Simulation summary

| compound | space group | system | theory | result | observed |
|---|---|---|---|---|---|
| InBAl2P4 | Pm | - | PBE0 | computed minimum direct energy gap 2.131 eV | - |
| GaAl2F9 | P-3m1 | - | PET-MAD-S 1.6 (machine-learned potential) | isotropic shear modulus μ (Hill approximation) 72.89 GPa; Young's modulus (Voigt–Reuss–Hill average) 184.0 GPa; c11 219.9 GPa; c12 68.62 GPa; c13 97.26 GPa; c33 195.1 GPa | - |
| Cd2FeClBr5 | P3m1 | ε_biax = -2.25% in the (0001) plane, all other strains zero | LDA | total magnetic moment per atom 0.44 μB per atom | - |
| lithium bromide (LiBr) | F-43m | - | PET-OMAD-S (machine-learned potential) | average volume per atom 24.5 Å3/atom | LiBr (Fm-3m): volume = 20.81 Å³/atom (diffraction) |